Simulation summary

demicheleite-(Br) (BiSBr) (space group Pnma) / r2SCAN+D4 / calculated smallest direct gap: 2.376 eV; vs experiment: BiSBr (Pnma): smallest direct gap = 1.97 eV (nanostructure, diffuse reflectance)
trigonal GeSb₄Te₇, +2.4% biaxial strain parallel to (0001), zero out-of-plane strain / rev-vdW-DF2 (remark: doubtful: the gap is so narrow that the bands may be crossed or inverted) / calculated smallest direct gap: 0.126 eV
ordered ZnSe₀.₇₅Te₀.₂₅ (space group P3m1) / GLLB-SC / calculated smallest direct gap: 1.153 eV
TaN (tantalum nitride) (space group I4₁md), +2% biaxial strain parallel to (001), zero out-of-plane strain / DFT-PBE / calculated smallest direct gap: 0.724 eV
α-KHF2 (space group I4/mcm), -1.5% uniaxial strain along [110] / HSE06+D3(BJ) / calculated smallest direct gap: 9.350 eV
Al₄P₂BiSb (space group Pmm2) / PBE0 / calculated smallest direct gap: 1.565 eV
MgSn2ZnO4 (space group Pm) / WC / calculated smallest direct gap: 1.619 eV
YSc2Ga3N6 (space group Cm) / DFT-PBE / calculated smallest direct gap: 1.155 eV
In₂Te₃ (indium telluride), two-dimensional (2D) nanosheet / hybrid DFT (HSE06) / calculated smallest direct gap: 1.445 eV
Sc₃LaO₆ (scandium lanthanum oxide) (space group R3) / hybrid DFT (HSE06) / calculated smallest direct gap: 6.015 eV
InGa₄AlN₆ (indium gallium aluminum nitride) (space group Cm), biaxial ε∥ = -1%, (010) plane / HSE06@PBE / calculated smallest direct gap: 2.929 eV
KSrZrNbO₆ (space group P4/nmm), biaxial ε∥ = +1.5%, (001) plane / HSE06@PBE / calculated smallest direct gap: 2.970 eV
ordered Si₀.₅Ge₀.₅ (space group Cm) / HSE03 / calculated smallest direct gap: 1.474 eV
ordered Sn₀.₂₅Ge₀.₂₅Si₀.₅O₂ (space group Cmm2) / HSE06@PBE / calculated smallest direct gap: 4.354 eV
hexagonal La₂O₂S, biaxial ε∥ = +2.4%, (112̄0) plane / GW (G0W0@PBE) / calculated smallest direct gap: 5.039 eV
4H-SiC (space group P63mc), at 10 GPa / HSE06@PBE / calculated smallest direct gap: 4.448 eV; vs experiment: SiC (cubic, F-43m) at ambient pressure: smallest direct gap = 6.0 eV (300 K)
Ti₂Si₃C₅ (space group P3m1), under uniaxial strain of +1.6% in the [11̄00] direction / HSE03 / calculated smallest direct gap: 1.654 eV
Ga4Se3S (space group P3m1) / GW (G0W0@PBE) / calculated smallest direct gap: 1.923 eV
orthorhombic LaScO₃, biaxial ε∥ = +1%, (001) plane / HSEsol / calculated smallest direct gap: 5.872 eV; vs experiment: unstrained LaScO3 (Pnma): band gap = 6.0 eV (onset of optical conductivity)
HgZnAsI (space group P3m1) / r2SCAN+D3(BJ) / calculated smallest direct gap: 0.150 eV
SnSSe (space group P3m1), lattice parameters set to GeSSe values / PBEsol0 / calculated smallest direct gap: 2.724 eV
antifluorite Mg₂C / DFT-PBEsol / calculated smallest direct gap: 1.500 eV
SrAl₂HfO₆ (strontium aluminum hafnium oxide) (space group R32) / HSE06@PBE / calculated smallest direct gap: 5.629 eV
ordered In₀.₅Ga₀.₅YN₂ (space group I4̄), at 10 GPa / HSE06@PBE / calculated smallest direct gap: 3.269 eV
rutile TiO₂ (space group P4₂/mnm), +1.5% biaxial strain parallel to (001), zero out-of-plane strain / PBE0 / calculated smallest direct gap: 4.011 eV; vs experiment: unstrained TiO2 (rutile, P42/mnm): smallest direct gap = 3.2 eV
Li₂CuI₃ (lithium copper iodide) (space group P3̄m1) / DFT-PBEsol / calculated smallest direct gap: 1.836 eV
LiZnPS₄ (space group I4̄), biaxial ε∥ = -3%, (001) plane / DFT (LDA) / calculated smallest direct gap: 2.753 eV
ordered PbHf₀.₅Ti₀.₅O₃ (space group Pmm2) / r2SCANh (remark: doubtful: the k-points may have missed a band edge, or a crossing of bands) / calculated smallest direct gap: 3.524 eV
alpha-quartz SiO2 (space group P3221), at 6 GPa / PBE0+D4 / calculated smallest direct gap: 9.025 eV; vs experiment: SiO2 (P42/mnm) at ambient pressure: optical gap = 8.75 eV (single crystal, 290 K, optical absorption threshold)
SrGeO₃ (space group R32), at 5 GPa / HSE06@PBE / calculated smallest direct gap: 3.263 eV; vs experiment: SrGeO3 (cubic perovskite, Pm-3m) at ambient pressure: smallest direct gap = 3.5 eV
Cu4ClI3 (space group Cm), at 0.5 GPa / HSE03 / calculated smallest direct gap: 2.099 eV
ZrTiO4 (space group Cmmm), +1.5% uniaxial strain along [001] / DFT-PBE / calculated smallest direct gap: 2.280 eV; vs experiment: unstrained ZrTiO4 (alloy, Pbcn): band gap = 3.65 eV (diffuse reflectance at room temperature)